Crystal	Space group	Case	experiment	Method	Remark	Result
Sr$_3$Ru$_2$O$_7$	I4/mmm	+2% [100] uniaxial strain, lateral dimensions fixed	-	DFT-PBE	doubtful	energy relative to the unstrained structure 4.189 meV per atom
FeNiMn$_4$O$_8$	P1	-	-	PBE+U	-	average volume per atom 11.3 Å3/atom
AuCl	-	2D sheet, lattice fixed to that of AuBr	-	PBE0@PBE	-	theoretical lowest direct bandgap 4.058 eV
GeSiN$_2$O	Cc	-	-	MACE-MPA-0 (machine-learned potential)	-	energy difference ΔE with respect to the Cm ordered configuration 6.258 meV per atom
CrMoO$_6$	P2$_1$/m	-	-	revTPSS	-	hole effective mass (harmonic mean over directions) 1.956 mₑ
CdZn2SeTe2	Cm	-2.4% biaxial strain in the (010) plane	-	DFT (r2SCAN)	-	hole effective mass (harmonic mean over directions) 0.248 mₑ; energy relative to the unstrained structure 9.696 meV per atom; average of the two in-plane principal stresses (tension taken as positive) -2.284 GPa
SnSi$_2$	P$\bar{3}$m1	lattice fixed to that of GeSi$_2$	-	DFT-PBE	-	elastic constant C$_{33}$ 203.3 GPa; elastic constant C$_{44}$ 26.28 GPa
Rh	-	-	shear modulus 148.9 GPa (polycrystal, 293 K), Young's modulus 379 GPa (293 K, low reliability), C11 413 GPa (single crystal), C12 194 GPa (fcc, 300 K)	DFT (r2SCAN)	-	N(E) within ~0.2 eV of E$_F$ 1.244 states/eV per atom; Fermi velocity averaged over the Fermi surface 6.342 10⁵ m/s; isotropic shear modulus μ (Hill approximation) 163.9 GPa; E$_{VRH}$ 412.1 GPa; elastic constant C$_{11}$ 448.0 GPa; elastic constant C$_{12}$ 199.8 GPa
NbW$_3$	Cmmm	ε$_{biax}$ = -1.5% in the (001) plane	-	DFT-PBEsol	-	average volume per atom 15.8 Å3/atom
Ag$_5$NiSn$_2$	Pmm2	pressure: 3 GPa	-	DFT (LDA)	-	longest Sn bond length in the first coordination shell 2.982 angstrom; volumetric change -2.283 %
LiSbS$_2$	R$\bar{3}$m	-1% uniaxial deformation along [11$\bar{2}$0]	-	PET-OMat-S+D3(BJ) (machine-learned potential)	-	energy relative to the unstrained structure 0.502 meV per atom; stress along the uniaxial loading direction (positive for tension) -0.810 GPa
MgSnTa$_2$O$_8$	Amm2	ε$_{biax}$ = +0.5% in the (010) plane	-	DFT-PBE	-	a-axis lattice constant 6.392 angstrom; cell parameter along the b axis 5.660 angstrom; unit-cell edge length c 9.430 angstrom; theoretical density 6.162 g/cm^3; ⟨d$_{NN}$⟩ 1.933 angstrom; minimum first-shell distance around Ta 1.838 angstrom
Nb$_2$S$_3$Se	P$\bar{3}$m1	P$\bar{3}$m1 configuration, 5% heteroatomic pairs	-	PBE+D3(BJ)	doubtful	N(E) within ~0.4 eV of E$_F$ 0.682 states/eV per atom
AgGaSeTe	P4/mmm	-	-	PET-OMAD-S (machine-learned potential)	-	K$_0$ 71 GPa
La-123 (Ba$_2$LaCu$_3$O$_7$)	-	ε$_{biax}$ = +1% in the (001) plane	-	DFT-PBEsol	-	average volume per atom 13.8 Å3/atom
Nb	Fm$\bar{3}$m	-	Nb (Im-3m): volume 18.56 Å³/atom (diffraction)	DFT (r2SCAN)	-	average volume per atom 18.6 Å3/atom
rutile SnO$_2$	-	-	volume 11.91 Å³/atom (diffraction)	DFT-PBE	-	average volume per atom 12.6 Å3/atom
cubic BaSnO$_3$	-	-	band gap 3.1 eV (perovskite)	PBE0@PBE	-	theoretical VBM–CBM gap 3.36 eV
HgBe3S2Se2	Pmm2	+1% biaxial strain in the (010) plane	-	PET-OMAD-S (machine-learned potential)	-	average volume per atom 18.1 Å3/atom
MoTiN$_2$	P4/mmm	-	-	PET-OMat-S (machine-learned potential)	without LO-TO splitting	ω$_{max}$(Γ) 456 cm^-1
CaNiGeH	P4/nmm	+1% biaxial (100) strain at constant perpendicular cell length	-	PET-OMat-S (machine-learned potential)	-	energy relative to the unstrained structure 1.156 meV per atom; average of the two in-plane principal stresses (tension taken as positive) 1.220 GPa
In$_3$AlSb$_2$As$_2$	C2	ε$_{biax}$ = -0.8% in the (100) plane	-	DFT-PBEsol	-	energy relative to the unstrained structure 1.056 meV per atom; average of the two in-plane principal stresses (tension taken as positive) -0.594 GPa
TaWTi6C8	P2/m	-	-	PW91	-	N(E) within ~0.4 eV of E$_F$ 0.263 states/eV per atom
CoPdSi$_2$	P2$_1$	-	-	PET-OMat-S (machine-learned potential)	-	isotropic shear modulus μ (Hill approximation) 52.82 GPa; E$_{VRH}$ 144.5 GPa
AuIn$_5$S$_8$	F$\bar{4}$3m	-	-	DFT-PBE	-	K$_0$ 63 GPa
MgLaLuO$_4$	I4mm	-	-	DFT (r2SCAN)	-	average volume per atom 12.5 Å3/atom
Ca$_2$PbH$_6$	P$\bar{3}$m1	-	-	DFT-PBE	-	lowest Γ-point phonon frequency excluding acoustic modes (imaginary reported as negative) 52.87 cm^-1
GeSi$_2$N$_4$	Pm	-3% uniaxial deformation along [001]	-	GFN1-xTB (tight binding)	-	average volume per atom 11.7 Å3/atom
Ge₃SSeTe	Cm	+2.25% shear strain between [010] and [001]	-	PBE0@PBE	-	theoretical lowest direct bandgap 1.470 eV
TiAl	P$\bar{3}$m1	-	-	r²SCAN+rVV10	-	N(E) within ~0.2 eV of E$_F$ 0.693 states/eV per atom; Fermi velocity averaged over the Fermi surface 4.079 10⁵ m/s
wurtzite GaP	P63mc	-	GaP (P63mc): band gap 2.19 eV (nanostructure, film, 10 K, photoluminescence excitation)	r²SCAN+D3(BJ)	-	theoretical VBM–CBM gap 1.78 eV
AlPO$_4$	I$\bar{4}$	-	AlPO4 (P3121): volume 12.86 Å³/atom (diffraction)	DFT-PBEsol	-	average volume per atom 15.8 Å3/atom